Simulation summary

Compound; Symmetry; Functional; Mean atomic volume [Å³/atom]; observed
SrMg2P2; P-3m1; r2SCAN; 23.2; -
AgInW2O8; P2/c; r2SCAN; 12.6; volume = 12.95 Å³/atom (diffraction)